Simulation summary

LaMg2Cu2 (space group I4/mmm) | HSE (remark: without LO-TO splitting) | ω_max(Γ): 285 1/cm
HfZrGe2O8 (space group I-4m2, No. 119) | PET-MAD-S 1.6 (machine-learned potential) (remark: without LO-TO splitting) | ω_max(Γ): 912 1/cm
Zr5Ir (space group Cmmm, No. 65) | HSE (remark: without LO-TO splitting) | ω_max(Γ): 218 1/cm
AgSn2 (space group Fm-3m, No. 225) | HSEsol (remark: without LO-TO splitting) | ω_max(Γ): 122 1/cm
Zr2S (space group P6_3/mmc, No. 194), ε_[0001] = -1.5%, uniaxial | GFN1-xTB (tight binding) (remark: without LO-TO splitting) | ω_max(Γ): 165 1/cm
NaOsF6 (space group R-3, No. 148) | HSE (remark: without LO-TO splitting) | ω_max(Γ): 700 1/cm
GaAl6P4As3 (space group R3m, No. 160) | r²SCAN (remark: without LO-TO splitting) | ω_max(Γ): 471 1/cm
RbLi2AsBr6 (space group R-3, No. 148) | r²SCAN (remark: without LO-TO splitting) | ω_max(Γ): 286 1/cm
K2SnGeTe4 (space group Fmm2, No. 42) | HSE (remark: without LO-TO splitting) | ω_max(Γ): 235 1/cm
Na2PbCdCl6 (space group R3), +1% uniaxial strain along [1-100] | GGA-PBEsol (remark: without LO-TO splitting) | ω_max(Γ): 245 1/cm
B3 AlAs, +0.75% (110) biaxial strain | r²SCAN (remark: without LO-TO splitting) | ω_max(Γ): 355 1/cm; vs expt.: unstrained AlAs (zinc blende, F-43m): highest zone-centre phonon = 363 cm⁻¹ (Raman)
ZnHgSeTe (space group P3m1), +3% biaxial strain in the (001) plane | r²SCAN (remark: without LO-TO splitting) | ω_max(Γ): 212 1/cm